1. In4PAsSb2 in P3m1, -1.5% biaxial strain in the (0001) plane: RPBE volume 32.5 Å³ per atom
2. NbFeSr2O6 in P4/mmm: DFT (PBEsol) net magnetic moment 0.32 μB per atom
3. AuLaCaSi3 in Amm2: DFT (PBEsol) (remark: doubtful: it includes the strain energy of another functional's geometry) formation energy -0.70 eV per atom
4. Cd4CaBaSb4 in P2/m, uniaxially strained by +4.5% along [010]: PET-OMat-S (machine-learned potential) volume 32.2 Å³ per atom
5. VTiHfN3 in P3m1: SevenNet-l3i5 (machine-learned potential) volume 9.9 Å³ per atom
6. Ge7Si in P3m1: WC (remark: doubtful: it includes the strain energy of another functional's geometry) formation energy 0.02 eV per atom
7. antifluorite Li2S in Fm-3m: DFT (PBE) calculated smallest direct gap 4.380 eV
8. HfSSe in P3m1, -3% uniaxial strain along [0001]: LDA (VWN) calculated band gap 0.33 eV
9. CrNb2Se4 in C2/m, uniaxially strained by +2% along [100]: BLYP (remark: doubtful) volume 20.9 Å³ per atom [measured: unstrained CrNb2Se4 (C2/m): volume 19.17 Å³/atom (diffraction)]
10. NiAs-type AlAs in P63/mmc: MACE-MPA-0 (machine-learned potential) shear modulus (Hill average) 34.79 GPa, Young's modulus (Hill average) 91.33 GPa, energy relative to the Pa-3 structure 106.1 meV/atom, Poisson's ratio (Hill average) 0.313, longitudinal speed of sound in a polycrystal 5.290 km/s, transverse speed of sound in a polycrystal 2.762 km/s [measured: AlAs (F-43m): shear modulus 42.4 GPa, Young's modulus 116 GPa, longitudinal speed of sound 5.7 km/s (approximate, derived from GaAs/AlAs superlattice line frequencies with elastic model, along growth axis, Raman folded acoustic phonons); AlAs (zincblende, F-43m): Poisson's ratio 0.3]
11. 3R-CaSi2: DFT (PBE) density of states within about 0.2 eV of the Fermi level 0.231 states/eV per atom, mean Fermi velocity 4.037 10⁵ m/s
12. Co5Ir3 in Fmm2: DFT (PBEsol) volume 11.9 Å³ per atom
13. spinel Ga2MgO4 in Fd-3m: DFT (PBEsol) volume 10.4 Å³ per atom
14. orthorhombic perovskite TiBaO3, ε_biax = -1.6% in the (001) plane: DFT (PBEsol) energy relative to the unstrained cell 7.927 meV/atom, mean in-plane stress, positive in tension -6.135 GPa
15. CdZn3S2SeTe in Cm, ε_biax = +1% in the (001) plane: WC calculated band gap 0.35 eV
16. Ta2O5 in Cmmm, +3% biaxial strain in the (001) plane: DFT (PBE) lattice constant a 3.987 Å, lattice constant b 13.54 Å, lattice constant c 3.878 Å, density 7.007 g/cm³, mean distance to the nearest neighbour 1.979 Å, shortest distance from O to its first shell of neighbours 1.940 Å [measured: unstrained Ta2O5 (orthorhombic): density 8 g/cm³]
17. Nb2MoN3 in P4/mmm: DFT (PBEsol) calculated band gap 0.00 eV
18. GeSi2N4 in Pm, uniaxially strained by -2% along [001]: PET-OMAD-S+D3(BJ) (machine-learned potential) volume 10.8 Å³ per atom
19. Nb2SrBa3O9 in P-3m1, ε_biax = +1.5% in the (0001) plane: DFT (PBE) volume 16.4 Å³ per atom [measured: unstrained Nb2SrBa3O9 (P63/mmc): volume 16.33 Å³/atom (diffraction)]
20. TaSe2, free-standing 2D crystal, uniaxial Δa/a0 = -0.75%, with a the shortest lattice vector: DFT (PBE) lowest optical phonon at the zone centre (negative if imaginary) 130.6 cm⁻¹
21. chalcopyrite InCuSe2 in I-42d: r2SCAN meta-GGA density 5.679 g/cm³, mean distance to the nearest neighbour 2.473 Å, lattice constant a 5.805 Å, lattice constant c 11.67 Å, mean distance from the In site to its 4 nearest neighbours 2.621 Å [measured: density 5.75 g/cm³, a = 5.784, c = 11.614 Å (chalcopyrite, 300 K, slightly In-rich, X-ray powder diffraction)]
22. ZnHgCdSe3 in P3m1: Stillinger-Weber (force field) (remark: without LO-TO splitting) highest zone-center phonon frequency 314 cm⁻¹
23. Al2Ga in I4/mmm, P = 7.5 GPa: revPBE density of states within about 0.2 eV of the Fermi level 0.382 states/eV per atom
24. Al2BN3, sheet, +2% biaxial strain in its plane: r2SCAN meta-GGA energy relative to the unstrained cell 22.35 meV/atom, mean in-plane stress, positive in tension 4.742 N/m
25. VTaSe5 in I4mm: PET-MAD-S 1.6 (machine-learned potential) lowest optical phonon at the zone centre (negative if imaginary) -49.10 cm⁻¹
26. In2Al2P3As in Pm: DFT (PBE) mean electron effective mass 0.32 electron masses
27. InAl2Sc3N6 in C2/m, +3% (001) biaxial strain, out-of-plane dimension fixed: DFT (PBEsol) mean in-plane stress, positive in tension 13.32 GPa
28. Al2GaIn2Sb5 in Imm2: PET-OMat-S (machine-learned potential) (remark: without LO-TO splitting) highest zone-center phonon frequency 296 cm⁻¹
29. Sr3SnTi2O9 in Cmmm, +2.4% biaxial strain in the (001) plane: MACE-MPA-0 (machine-learned potential) energy relative to the unstrained cell 14.02 meV/atom, mean in-plane stress, positive in tension 6.923 GPa
30. Al6P5As in P3m1: DFT (PBEsol) formation energy -0.55 eV per atom
31. ZnBeSe2 in R3m: PW91 calculated smallest direct gap 2.314 eV
32. Nb3ZrHf2N6 in P3m1: SCAN density of states within about 0.4 eV of the Fermi level 0.366 states/eV per atom